According to DFT (PBE), Tm4Zr5Ni2P4 (thulium zirconium nickel phosphide) in P4/mbm has a volume of 19.2 A^3/atom.

According to PET-OMat-S (machine-learned potential), the Y-Pd-Bi compound Y5Pd2Bi in I4/mcm has an E_form of -0.71 eV per atom.

According to DFT (PBEsol), yttrium niobate in I-4m2 (+2% uniaxial strain along [110], other dimensions held) has a strain energy Es of 3.934 meV per atom and a tension-positive uniaxial stress of 4.675 GPa.

According to RPBE, IrNiSi2 in P4mm has a volume of 13.2 A^3/atom.

According to WC, a nanosheet of Hf3S4Se2 (-0.75% biaxial strain in its plane) (remark: doubtful) has a me* of 0.38 m_e.

According to r2SCAN meta-GGA, fluorite hafnium dihydride (remark: doubtful: the cell is unstable against strain in DFT) has an elastic constant C11 of 103.3 GPa, an elastic constant C12 of 183.8 GPa and an elastic constant C44 of -28.03 GPa.

At the r2SCAN meta-GGA level, ScAl3C3 (scandium aluminum carbide) in P63/mmc shows an E_form of -0.55 eV per atom.

At the HSE06 hybrid DFT level, a nanosheet of cobalt chloride shows an electron affinity χ of 4.46 eV.

According to DFT (PBEsol), chalcopyrite silver gallium selenide in I-42d (at 1.5 GPa) has a volume of 23.9 A^3/atom. Experiment gives AgGaSe2 (I-42d) at ambient pressure a volume of 24.26 Å³/atom (diffraction).

According to DFT (PBEsol), a nanosheet of TaTeSe (+2.4% uniaxial strain in its plane, at right angles to a shortest lattice vector, other dimensions held) has a computed electronic band gap of 0.00 eV.

At the EAM (force field) level, the Fe-Co-Pt compound FeCo2Pt in Pmm2 shows a volume of 11.6 A^3/atom.

According to DFT (PBE), Ca2SbTaO6 in I4/m has an E_form of -2.46 eV per atom.